Computed values

| Crystal | Space group | Case | Functional | Remark | Result | expt. |
|---|---|---|---|---|---|---|
| SbTaAs2I2 | P3m1 | at 4 GPa | PBE | - | computed band gap Eg 0.00 eV | - |
| aluminum antimonide | P6_3/mmc, No. 194 | - | r2SCAN | - | ΔEf 0.02 eV per atom | AlSb (zincblende, F-43m): formation enthalpy = -0.26 eV/atom (300 K) |
| dhcp aluminum | - | (0001) in-plane biaxial strain of +1% | EAM (force field) | without LO-TO splitting | ω_max(Γ) 312 cm^-1 | - |
| ZrHf2S6 | P-3m1, No. 164 | applied [11-20]–[1-100] shear of +4.5% | HSE06@PBE | - | computed band gap Eg 1.59 eV | - |
| IrRu3O8 | C2/m, No. 12 | (001) in-plane biaxial strain of -0.75% | MACE-MPA-0 (machine-learned potential) | - | atomic volume 11.0 Å³/atom | - |
| ZrSiGe2 | P3m1, No. 156 | - | PBEsol | - | electronic density of states near the Fermi level (within about 0.2 eV) 0.463 states/eV per atom | - |
| Y2AsPO8 | I-4m2, No. 119 | - | vdW-DF-cx | - | computed band gap Eg 3.90 eV | - |
| NiAs-type PtSn | P63/mmc | +2% uniaxial strain along [11-20], other dimensions held | PBE | - | density of states at the Fermi energy 0.398 states/eV per atom; Fermi-surface average of vF 9.257 10⁵ m/s; E_strain 3.851 meV atom⁻¹; axial stress under uniaxial loading (tensile positive) 2.873 GPa | - |
| fcc Fe | Fm-3m | - | PBEsol | not the ground state | electronic density of states near the Fermi level (within about 0.2 eV) 1.593 states/eV per atom; Fermi-surface average of vF 3.674 10⁵ m/s; spin polarisation near the Fermi level 7.50 %; maximum local spin moment 0.965 μ_B | ordered moment = 0.7 μB (fcc, for Fe, metastable fcc phase) |
| indium monotelluride | R3m, No. 160 | (0001) in-plane biaxial strain of -1.2% | PBE+D3(BJ) | - | E_strain 2.310 meV atom⁻¹; average in-plane stress (tensile positive) -0.757 GPa | - |
| PtIrTa5Nb | Pmm2, No. 25 | (100) in-plane biaxial strain of +2% | r2SCAN | - | atomic volume 17.6 Å³/atom | - |
| zirconium germanate | P-4m2, No. 115 | - | MACE-MPA-0 (machine-learned potential) | - | atomic volume 11.0 Å³/atom | ZrGeO4 (I41/a): volume = 10.41 Å³/atom (diffraction) |
| potassium tantalate | Cmcm, No. 63 | - | PET-MAD-S 1.6 (machine-learned potential) | - | atomic volume 19.7 Å³/atom | KTaO3 (Pm-3m): volume = 12.69 Å³/atom (298 K, diffraction) |
| W3NbC2N2 | Pmm2, No. 25 | - | r2SCAN | - | ΔEf -0.49 eV per atom | - |
| Zr6NiTe2 | P-62m | +3.6% biaxial strain in the (0001) plane, other dimensions held | LDA | - | electronic density of states near the Fermi level (within about 0.2 eV) 0.698 states/eV per atom | - |
| carbon | R-3m, No. 166 | initial space group R-3m, form 2 | rev-vdW-DF2 | - | density 2.248 g/cm³; mean distance to the closest neighbouring atom 1.423 Å; length of lattice vector a 2.465 Å; lattice parameter c 20.23 Å; shortest distance between carbon and a neighbouring atom 1.423 Å | C (graphite, P63/mmc): density = 2267 kg/m³ |
| TiYO3 | Pm-3m, No. 221 | - | PBEsol | without LO-TO splitting | ω_max(Γ) 713 cm^-1 | TiYO3 (Pnma): highest zone-centre phonon = 650 cm⁻¹ (single crystal, 80 K, polarized Raman scattering) |
| Al2In3As2Sb3 | R3m, No. 160 | (0001) in-plane biaxial strain of -2% | PET-OMat-S (machine-learned potential) | - | E_strain 7.331 meV atom⁻¹; average in-plane stress (tensile positive) -1.909 GPa | - |
| Pt4NiSi5 | P3m1 | - | PBE | - | electronic density of states near the Fermi level (within about 0.2 eV) 0.370 states/eV per atom | - |
| tetragonal platinum(II) sulfide | - | (100) in-plane biaxial strain of +1.5% | GFN1-xTB (tight binding) | - | frequency of the lowest Γ-point optical mode (negative values denote imaginary frequencies) 74.35 cm^-1 | - |
| titanium dioxide | Fm-3m, No. 225 | lattice fixed to that of ZrO2 | r2SCAN | - | hole effective mass mh* harmonically averaged over directions 0.567 m_0 | unstrained TiO2 (anatase, I41/amd): hole mass = 0.8 m_e (298 K) |
| CoFe2MnB2 | Cmm2, No. 35 | - | SevenNet-l3i5 (machine-learned potential) | - | bulk modulus B 247 GPa | - |
| SnCdLa2O6 | P2_1/c, No. 14 | - | PBEsol | - | electron effective mass m* 0.62 m_0 | - |
| Ge2N2O | Cmc21 | +2.4% uniaxial strain along [001] | PET-OMat-S (machine-learned potential) | - | atomic volume 14.5 Å³/atom | unstrained Ge2N2O (Cmc21): volume = 13.68 Å³/atom (diffraction) |